DFT results

Mn4PbSi3Sr2 (Amm2, #38) by DFT (PBEsol) -> formation energy -0.2 eV per atom
Ba2NiO4 (Fd-3m) by DFT (PBEsol) (remark: doubtful) -> formation energy -1.4 eV per atom
Cs2LiVI6 (P-3m1), +1% uniaxial strain along [0001] by PBEsol+DMFT -> largest lasting moment of a d shell in the paramagnet 2.173 μB, largest instantaneous moment of a d shell 2.429 μB
CuV2O6 (P-1) by HISS -> largest spin moment on one atom 0.800 μB [experimental value: ordered moment = 0.7 μB (triclinic, for Cu, 0 K, powder neutron diffraction with NMR extrapolation)]
Ca2N3Nb (C2/c, #15), -1% biaxial strain in the (010) plane by SevenNet-l3i5+D3(BJ) (machine-learned potential) -> volume 15 Å³ per atom
Ge5S6Sn (P2/m, #10) by PET-OMat-S (machine-learned potential) -> volume 21 Å³ per atom
LuMg2O6W (R3, #146) by r2SCAN+rVV10 -> calculated band gap 0.0 eV
Be2SSe2Zn (Cmc21, #36) by DFT (PBEsol) -> hole mass (harmonic mean over directions) 0.478 m_e
Al2Ni9Si (P4/mmm, #123), at 6 GPa by DFT (r2SCAN) -> density of states within about 0.4 eV of the Fermi level 0.866 states/eV per atom
AsTeU (P4/nmm, #129) by DFT-LDA -> volume 23 Å³ per atom [experimental value: volume = 25.36 Å³/atom (diffraction)]
Al4SnSiTe2 (I-4), -1% biaxial strain in the (001) plane by hybrid DFT (HSE06) -> strain normal to the (001) plane 0.910 %
MgNbRh2 (Fm-3m) by HISS -> volume 15 Å³ per atom